DFT results

Task: estimate the DFT (PBEsol) result for CdZnSeTe (space group P3m1).
Answer: mean atomic volume 27.9 A^3/atom

Q: What does optB88-vdW give for SnGeS₃Se (space group #156) (superlattice period 1 + 1)?
A: The mean atomic volume is 22.9 A^3/atom.

Q: What does DFT (PBEsol) give for MnP-type palladium monosilicide?
A: The mean atomic volume is 14.5 A^3/atom.
In experiments on PdSi (Pnma), the volume is 14.65 Å³/atom (diffraction).

Q: What does DFT (LDA) give for SnGe₃S₂Te₂ (space group #6)?
A: The mean atomic volume is 23.5 A^3/atom.

Task: estimate the DFT (r2SCAN) result for wurtzite aluminium antimonide.
Answer: mean atomic volume 29.6 A^3/atom
In experiments on AlSb (F-43m), the volume is 28.86 Å³/atom (diffraction).

Task: estimate the DFT (PBEsol) result for the Ag-Au-In-Sn compound Ag₃Au₃InSn (space group #156) (superlattice period 2 + 2).
Answer: mean atomic volume 18.1 A^3/atom

Task: estimate the PET-OMAD-S (machine-learned potential) result for MoWSi4 (space group Pmmn) (2 + 2 superlattice).
Answer: mean atomic volume 13.3 A^3/atom

Task: estimate the DFT (PBEsol) result for CoPtGeSi (space group P4mm).
Answer: mean atomic volume 13.4 A^3/atom

Q: What does PET-OMat-S (machine-learned potential) give for Ga₂AlInN₂As₂ (space group #156) (superlattice period 1 + 1)?
A: The mean atomic volume is 18.3 A^3/atom.

Q: What does DFT (PBEsol) give for AlB2-type tantalum diboride?
A: The mean atomic volume is 9.1 A^3/atom.
Measurements on it find a volume of 8.93 Å³/atom (diffraction).

Task: estimate the DFT (PBE) result for the Fe-Co-Pt-Rh compound Fe₂CoPt₃Rh₂ (space group #25).
Answer: mean atomic volume 13.9 A^3/atom

Task: estimate the PET-OMAD-S (machine-learned potential) result for the zirconium palladium silicide ZrPdSi₂ (space group #31).
Answer: mean atomic volume 15.4 A^3/atom

Q: What does DFT (PBE) give for Ta₃Nb₃As₂P₄ (space group #44) (superlattice period 1 + 1)?
A: The mean atomic volume is 16.5 A^3/atom.

Task: estimate the r²SCAN+rVV10 result for HfZrTi₂Nb₂N₆ (space group #156) (superlattice period 1 + 1).
Answer: mean atomic volume 10.7 A^3/atom

Task: estimate the DFT (PBE) result for ZrTiSiGe (space group P21) (2 + 2 superlattice).
Answer: mean atomic volume 17.0 A^3/atom

Q: What does PET-OMAD-S+D3(BJ) (machine-learned potential) give for LT-TiPtGe?
A: The mean atomic volume is 16.7 A^3/atom.